formula & symmetry & theory & remark & result & measured \\
\hline
ZrCrSb2 & P-3m1 & PBEsol & not the ground state & volume 22 Å³ per atom & - \\
O & P3₂21 & GLLB-SC & doubtful & average electron effective mass 5.57 m0 & - \\
WSSe & P-6m2 & HSE06 & - & computed bandgap 1.4 eV & WSSe (P3m1): optical gap 1.84 eV (film, 1 layer, photoluminescence band centre) \\
InSc₂BN₄ & P2/m & PBE & - & formation energy -0.8 eV/atom & - \\